When monoclinic Ba3Cd2S6Sr (Cm, no. 8) is calculated with DFT-r2SCAN (remark: without LO-TO splitting), the highest phonon wavenumber at q = 0 (without LO–TO splitting) is 273 1/cm.
We ran GFN1-xTB (tight binding) on cubic NiSi2 (Fm-3m, no. 225) (+1.2% isotropic strain within the (111) plane) (remark: without LO-TO splitting) and found that its highest phonon wavenumber at q = 0 (without LO–TO splitting) is 197 1/cm.
We ran DFT-r2SCAN on rhombohedral Ag3Co2 (R-3m, no. 166) (remark: without LO-TO splitting) and found that its highest phonon wavenumber at q = 0 (without LO–TO splitting) is 210 1/cm.
When orthorhombic BIn3P3Sb (Amm2, no. 38) is calculated with DFT-r2SCAN (remark: without LO-TO splitting), the highest phonon wavenumber at q = 0 (without LO–TO splitting) is 582 1/cm.
When rock-salt SZr (Fm-3m, no. 225) is calculated with DFT-HSE06 (remark: without LO-TO splitting), the highest phonon wavenumber at q = 0 (without LO–TO splitting) is 254 1/cm.
We ran DFT-r2SCAN on MgHgS2 (I-42d) (remark: without LO-TO splitting) and found that its highest phonon wavenumber at q = 0 (without LO–TO splitting) is 356 1/cm.
We ran DFT-HSE06 on rhombohedral S2Y3 (R-3m, no. 166) (remark: without LO-TO splitting) and found that its highest phonon wavenumber at q = 0 (without LO–TO splitting) is 296 1/cm.
We ran DFT-PBEsol on ZrPdGe (P63mc) (remark: without LO-TO splitting) and found that its highest phonon wavenumber at q = 0 (without LO–TO splitting) is 234 1/cm.
We ran PET-OMAD-S (machine-learned potential) on rhombohedral As4Ga2In3P (R3m, no. 160) (remark: without LO-TO splitting) and found that its highest phonon wavenumber at q = 0 (without LO–TO splitting) is 320 1/cm.
We ran DFT-PBEsol on tetragonal CaIn2Te4 (I-4, no. 82) (remark: without LO-TO splitting) and found that its highest phonon wavenumber at q = 0 (without LO–TO splitting) is 178 1/cm.
When trigonal Ge8SiSn3 (P3m1, no. 156) is calculated with DFT-r2SCAN (remark: without LO-TO splitting), the highest phonon wavenumber at q = 0 (without LO–TO splitting) is 371 1/cm.
We ran DFT-r2SCAN on rhombohedral Mg2STe4Zn3 (R3m, no. 160) (+1% isotropic strain within the (11-20) plane) (remark: without LO-TO splitting) and found that its highest phonon wavenumber at q = 0 (without LO–TO splitting) is 353 1/cm.
In experiments on unstrained O2Ti (P42/mnm), the highest zone-centre phonon is 828 cm⁻¹ (300 K, polarised Raman). We ran DFT-PBEsol on rutile O2Ti (applied [110]–[001] shear of +1.8%) (remark: without LO-TO splitting) and found that its highest phonon wavenumber at q = 0 (without LO–TO splitting) is 795 1/cm.
Measurements on In3P2Sb (alloy, F-43m) find a highest zone-centre phonon of 295 cm⁻¹ (film, room-temperature Raman scattering). When orthorhombic In3P2Sb (Imm2, no. 44) is calculated with PET-MAD-S 1.6 (machine-learned potential) (remark: without LO-TO splitting), the highest phonon wavenumber at q = 0 (without LO–TO splitting) is 319 1/cm.
When tetragonal In2LuN4Sc (I4/mmm, no. 139) (under an applied pressure of 8 GPa) is calculated with DFT-HSE06 (remark: without LO-TO splitting), the highest phonon wavenumber at q = 0 (without LO–TO splitting) is 547 1/cm.
In the lab, ScN (Fm-3m) shows a highest zone-centre phonon of 340.7 cm⁻¹ (film, spectroscopic ellipsometry). We ran PET-OMat-S (machine-learned potential) on ScN (P-6m2) (remark: without LO-TO splitting) and found that its highest phonon wavenumber at q = 0 (without LO–TO splitting) is 295 1/cm.